Simulation summary

We ran DFT (r2SCAN) on a (1 0 1)-oriented surface of Ge1 Mg4 Si1 in P4/mmm, tetragonal (14.5 Å thick layer) and found that its calculated smallest direct gap is 0.706 eV.

When a neutral Si antisite on the W site in tetragonal tungsten disilicide (27-atom supercell at -3.6% (001) epitaxial strain) is calculated with RPBE, the density of states within about 0.4 eV of the Fermi level is 0.258 states/eV per atom.

We ran DFT (LDA) on a (101̄0)-oriented surface of C1 N1 Zr2 in R3̄m, rhombohedral (4.7 Å thick layer) and found that its work function is 4.44 eV.

In experiments on bulk Ge2 Hf3 (P4/mbm), the band gap is 0 eV (metallic, no gap). When a (1 0 0)-oriented surface of Ge2 Hf3 in P4/mbm, tetragonal (10.8 Å thick layer) is calculated with DFT-PBEsol, the calculated band gap is 0.00 eV.

When the (100) surface of Ga5As2Sb3 in Imm2 (8.4 Å film) is calculated with DFT-PBEsol, the electron affinity is 3.99 eV.

When a (110) surface slab of Cu1 Y1 (roughly 7 Å in thickness, outermost Y sites occupied by Zn) is calculated with DFT-PBE, the work function is 4.13 eV.

Experimentally, WN (P-6m2) has a volume of 10.23 Å³/atom (diffraction). We ran DFT (LDA) on delta-tungsten mononitride and found that its volume is 9.8 Å³/atom.

When Ge1 Hf1 O8 Ti1 Zr1 in I4̄, tetragonal is calculated with SevenNet-0+D3(BJ) (machine-learned potential), the elastic constant C44 is 50.37 GPa, the highest zone-centre vibration of the computed cell is 739.0 cm⁻¹, the energy of mixing from Hf2ZrTiO8 and Ge2ZrTiO8 in the I-4 structure is -51.67 meV/atom, the Poisson's ratio (Hill average) is 0.381, the longitudinal speed of sound in a polycrystal is 6.483 km/s and the transverse speed of sound in a polycrystal is 2.842 km/s.

In experiments on Fe (Im-3m), the work function is 4.67 eV ((001) face). When a (0 0 1)-oriented surface of iron in Fm3̄m, cubic (18.7 Å thick layer) is calculated with DFT-PBEsol (remark: doubtful), the work function is 5.05 eV.

We ran r2SCAN+D3(BJ)-ATM on a neutral C vacancy (site 1 of 2) in Al2 C3 Zr5 in C2/m, monoclinic (30-atom cell, chemical potentials of the pure elements) (remark: doubtful: it includes the strain energy of another functional's geometry) and found that its formation energy is 2.97 eV.

We ran RPBE on a (1 1 0)-oriented surface of L10 PdNi (11.3 Å thick layer) and found that its surface energy is 1.46 J/m2.

When a (1 1 1)-oriented surface of Al3 Ir1 in Pm3̄m, cubic (11.1 Å thick layer) is calculated with DFT-PBEsol (remark: doubtful: the k-mesh, or the interpolation on it, may be too coarse), the surface energy is 1.07 J/m2.

We ran PET-OMat-S (machine-learned potential) on Al2 Ga1 N6 Sc1 Y2 in C2, monoclinic (remark: doubtful: the cell and its end members may not have kept one structure) and found that its energy of mixing from YScAlN3 and YGaAlN3 in the Imm2 structure is 9.612 meV/atom.

When the (11-20) surface of SnSi2Ge3 in P3m1 (4.1 Å film, hydrogen-capped) is calculated with DFT (LDA) (remark: doubtful: it includes the strain energy of another functional's geometry), the surface energy relative to the bulk and H2 molecules is 0.069 J/m².

We ran DFT-PBEsol on a neutral P vacancy (site 2 of 4) in As1 In5 P4 in Cm, monoclinic (periodic cell with 30 atoms) and found that its calculated widest gap near the Fermi level is 0.595 eV and its calculated gap between filled and empty levels is 0.000 eV.

When Ge1 Mg2 O4 Sn1 in Pm, monoclinic is calculated with DFT-PBE (remark: doubtful), the mean electron effective mass is 0.60 m_e.

When a (1 1 0)-oriented surface of c-boron phosphide (4.8 Å thick layer) is calculated with DFT-PBE, the work function is 5.84 eV.

In the lab, Au1 Cu1 (tetra-auricupride, P4/mmm) shows a density of 15.03 g/cm³. When Au1 Cu1 in Pmmn, orthorhombic is calculated with DFT-PBEsol, the lattice constant b is 3.566 Å, the density is 14.87 g/cm³, the mean distance to the nearest neighbour is 2.617 Å and the shortest distance between two atoms is 2.595 Å.

When hafnium germanate in I4̄m2, tetragonal is calculated with DFT-PBE, the lattice constant a is 3.849 Å, the lattice constant c is 10.21 Å, the density is 6.923 g/cm³, the mean distance to the nearest neighbour is 1.948 Å and the shortest distance between two atoms is 1.909 Å.

When a neutral Nb antisite on the Al site (site 5 of 6) in Al12 Nb1 Ta2 Ti1 in Pmmm, orthorhombic (32-atom cell, chemical potentials of the pure elements) is calculated with rSCAN (remark: doubtful: it includes the strain energy of another functional's geometry), the formation energy is 0.85 eV.

When a neutral O vacancy (next to 3 Ga and 1 Mg) in Ga4 Mg1 O8 Zn1 in F4̄3m, cubic (28-atom cell, chemical potentials of the pure elements) is calculated with DFT-PBE, the formation energy is 5.24 eV.

We ran DFT (LDA) on the (001) surface of rock-salt InN in Fm-3m (11.6 Å film) (remark: doubtful: it includes the strain energy of another functional's geometry) and found that its surface energy is 1.11 J/m2.

We ran DFT-PBEsol on a (0 1 0)-oriented surface of C1 N5 Zr6 in Cmmm, orthorhombic (20.6 Å thick layer) and found that its surface energy is 1.46 J/m2.

We ran PBE+D3(BJ) on orthorhombic bismuth sulfide and found that its hole mass (harmonic mean over directions) is 1.523 m_e.